Simulation summary

BaV₂O₆·H₂O in P2₁2₁2₁ / PBE0 / atomic volume 14 Å³/atom
Rh-Ga compound RhGa₃ in P4₂/mnm / r2SCAN-L / atomic volume 18 Å³/atom [measured: RhGa3 (Cmc21): volume 15.56 Å³/atom (diffraction)]